First-principles data

Compound & Space group & Case & Functional & Remark & Result & experimental value \\
\hline
cubic TiPbO$_3$ & Pm-3m & - & PBEsol & doubtful & m$_e$* 0.65 m_0 & - \\
ScN & Fm-3m & on the lattice of NbN & PBE & - & DOS within ~0.2 eV of E$_F$ 0.029 states/eV per atom & - \\
Ga4PN3 & P-43m & -2% biaxial strain in the (111) plane & GFN1-xTB (tight binding) & - & cell volume per atom 14.8 Å^3/atom & - \\
CuGe$_3$Te$_4$ & Cmmm & - & MACE-MPA-0 (machine-learned potential) & - & cell volume per atom 25.5 Å^3/atom & - \\
Sn$_2$Cu$_5$Pd & Pm & +0.5% uniaxial strain along [100] & AM05 & - & DOS within ~0.2 eV of E$_F$ 0.306 states/eV per atom & - \\
marcasite-type RuSb$_2$ & - & - & r2SCAN+rVV10 & - & cell volume per atom 21.3 Å^3/atom & volume = 21.05 Å³/atom (diffraction) \\
tetragonal SrTiO3 & I4/mcm & -2% biaxial strain in the (001) plane & MACE-MPA-0+D3(BJ) (machine-learned potential) & - & cell volume per atom 11.7 Å^3/atom & unstrained SrTiO3 (I4/mcm): volume = 11.84 Å³/atom (diffraction) \\
Ni$_3$Mg$_4$Ge & R32 & - & PBE & - & cell volume per atom 15.1 Å^3/atom & - \\